DFT results

At the DFT-PBEsol level, ordered In0.75Al0.25Sb0.25P0.5As0.25 (Ima2) (biaxial ε∥ = +1%, (001) plane) shows a cell volume per atom of 27.1 Å3/atom.

According to SCAN+rVV10, molybdenum chloride (MoCl3) (Pm-3m) has a cell volume per atom of 26.8 Å3/atom. In experiments on MoCl3 (C2/c), the volume is 22.32 Å³/atom (diffraction).